First-principles data

crystal & space group & system & method & remark & result & measured \\
\hline
tetragonal Dy2CoTl8 & P4/mmm & - & PBE & - & a-axis length 4.749 angstrom; c 12.55 angstrom & - \\
tetragonal PbSn4Te5 & I4/mmm & +2% uniaxial strain along [100] & rSCAN & doubtful: the gap is so narrow that the bands may be crossed or inverted & theoretical E_gap 0.1 eV & - \\
wurtzite Si0.5Ge0.5 & P63mc & - & PBEsol & doubtful: it includes the strain energy of another functional's geometry & ΔE relative to Pm 2.91 meV per atom & - \\
hexagonal PtSi (platinum silicide) & P63mc & - & revPBE & doubtful: it includes the strain energy of another functional's geometry & ΔE relative to Pnma 249.8 meV per atom & - \\
trigonal Ta3NbS7Se & P3m1 & - & r2SCAN+SOC & doubtful: it includes the strain energy of another functional's geometry & formation energy from the elements -1.2 eV per atom & - \\
trigonal ordered Sn0.5Ge0.5S2 & P-3m1 & +2.25% shear strain between [11-20] and [0001] & mBJ & - & theoretical E_gap 1.4 eV & - \\
Al3As2Sb & P3m1 & +1% biaxial strain in the (0001) plane, other dimensions held & SevenNet-0+D3(BJ) (machine-learned potential) & - & E(ε) − E(0) 2.173 meV per atom; mean in-plane normal stress in the tension-positive convention 1.369 GPa & - \\
orthorhombic SiGe2 & Pnnm & - & PET-OMAD-S (machine-learned potential) & doubtful: it relaxed to a cell whose proportions differ from the given one's by over 8% & formation energy from the elements 0.2 eV per atom & - \\
trigonal InGaAl2P4 & P3m1 & +3% biaxial strain in the (0001) plane, other dimensions held & PBE0 & - & theoretical minimum direct energy gap 2.299 eV & - \\
monoclinic Sr6ZnV2O12 & C2/m & - & PBE+U & - & formation energy from the elements -2.9 eV per atom & - \\
monoclinic Fe5Pt2Ni3 & P2/m & - & PBEsol & - & electronic density of states near the Fermi level (within about 0.2 eV) 0.657 states/eV per atom; degree of spin polarisation around E_F -38.02 %; highest spin moment of any atom 2.669 μ_B & - \\
quartz (silica) & P3221 & +1.6% biaxial strain in the (0001) plane & PBE+D3(BJ) & - & theoretical minimum direct energy gap 5.930 eV & unstrained SiO2 (P42/mnm): optical gap = 8.75 eV (single crystal, 290 K, optical absorption threshold) \\
trigonal In2GaAlN4 & P3m1 & +0.5% biaxial strain in the (11-20) plane & PET-OMAD-S (machine-learned potential) & - & E(ε) − E(0) 0.615 meV per atom; mean in-plane normal stress in the tension-positive convention 1.467 GPa & - \\
cubic ordered AlSb0.25As0.75 & P-43m & - & PBEsol & - & theoretical minimum direct energy gap 0.640 eV & - \\
In2B2N3P & P3m1 & - & r2SCAN+rVV10 & - & electronic density of states near the Fermi level (within about 0.2 eV) 0.264 states/eV per atom & - \\
In5AlSb6 & Cm & - & SevenNet-0 (machine-learned potential) & - & formation energy from the elements -0.1 eV per atom & - \\
Sr2AlNbO6 & P4/mmm & -1.6% biaxial strain in the (001) plane & optB88-vdW & - & mean atomic volume 12 Å³/atom & - \\
rhombohedral LiAgCl2 & R-3m & - & SevenNet-l3i5 (machine-learned potential) & - & mean atomic volume 20 Å³/atom & - \\
monoclinic ordered Sn0.25Si0.75C & Cm & - & PBEsol & - & formation energy from the elements 0.1 eV per atom & - \\
Pb2SiGe3 & P3m1 & +3% biaxial strain in the (0001) plane, other dimensions held & SCAN & - & electronic density of states near the Fermi level (within about 0.2 eV) 0.176 states/eV per atom & - \\
rhombohedral GeSi2N4 & R3m & -1.5% uniaxial strain along [0001] & PBE & - & a-axis length 5.630 angstrom; c 13.63 angstrom; density ρ 4.920 g/cm3; mean nearest-neighbour distance 1.852 angstrom; shortest Si–X distance (X in the first shell) 1.803 angstrom; longest Si–X distance (X = first-shell neighbor) 1.939 angstrom & - \\
YPd2Si2 & I4/mmm & - & PBE & - & electronic density of states near the Fermi level (within about 0.2 eV) 0.497 states/eV per atom; ħω_p (directional average) 5.331 eV; unscreened plasma energy in the basal plane 4.512 eV; ħω_p,c 6.674 eV; (ρλ)_avg over directions 11.40 10⁻¹⁶ Ω m²; resistivity–mean free path product in the basal plane 15.14 10⁻¹⁶ Ω m² & - \\
tetragonal BaMnPBi & I4/mmm & - & MACE-MPA-0 (machine-learned potential) & not the ground state & second-order elastic constant C44 22.78 GPa & - \\
trigonal Hg3S2Se & P3m1 & at 3 GPa & PBEsol & - & theoretical E_gap 0.0 eV & - \\